Calculated properties

Cu2CdSiTe2Se2 (space group Fmm2) by derived from AMSET without the carriers' screening of phonons (r2SCAN's bands fitted to HSE06's, with spin-orbit coupling), and from the phonons' Boltzmann equation (r2SCAN) -> p-type zT_max at 300 K using the computed κ_lat 0.065
Hf5C4N (space group C2/m, monoclinic) by DFT (r2SCAN) -> middle principal plasma frequency normalised by the highest 1, solar-weighted absorptance of a planar surface 56 %, light transmittance τv of a layer of thickness 200 nm under daylight illumination 0.00 %, plasmonic FOM (−Re ε/Im ε) at 555 nm 0.00, reflectance R at λ = 555 nm 38 %, variation of reflectance R with polarisation at 555 nm 0 points
Fe5Zn4 (space group I4/mmm, tetragonal) by r2SCAN, for the best-conducting or the mean polarisation -> lowest plasmon energy for the most conductive or the average polarisation 15.28 eV
Li2AuSn (space group F-43m, cubic) by r2SCAN, from the optical spectrum -> plasma frequency of the Drude term 6.81 eV
Ca2PdCu (space group P21/m, monoclinic) by DFT (r2SCAN) -> D_calc 4.42 g/cc, E_compound − E_competing phases 8 meV per atom, cohesive energy 3.47 eV per atom, density of states at the Fermi level 0.37 per eV per atom
Ba2ZnSi2O7 (space group C2/c, monoclinic) by DFT (r2SCAN) -> atomic volume 14.9 Å³ per atom; vs experiment: volume 14.81 Å³/atom (293 K, diffraction)
Ag2HgSnS4 (space group I-42m, tetragonal) by r2SCAN+rVV10 -> smallest zone-centre mode Grüneisen parameter γi (ω > 50 cm⁻¹) -0.21, −∂ln ω/∂ln V of the highest-frequency phonon at Γ 1.30, pressure coefficient of the highest-frequency Raman mode 7.26 cm⁻¹ per GPa, slope of wavenumber versus pressure for the highest mode at the Brillouin zone centre 7.26 cm⁻¹ per GPa, highest Γ-point phonon frequency without LO–TO splitting 341 cm-1, B (hydrostatic compression) 61 GPa
LaPtSi2 (150) surface (space group Cmcm, orthorhombic) by DFT (r2SCAN) -> work function 3.83 eV
MgRu2Si2 (space group I4/mmm, tetragonal) by DFT (r2SCAN) -> G 57 GPa, modulus of elasticity 153 GPa
hcp Gd (10-12) surface (space group P63/mmc, hexagonal) by DFT (r2SCAN) -> work function 3.07 eV; vs experiment: Gd (P63/mmc): work function 3.07 eV (thermionic)
Co2Ga3 (01-11) surface (space group P-3m1, trigonal), non-spin-polarized by DFT (LDA) -> work function 4.82 eV
Y4Pd3Ga16 (113) surface (space group P4/mmm, tetragonal) by DFT (r2SCAN) -> work function 4.07 eV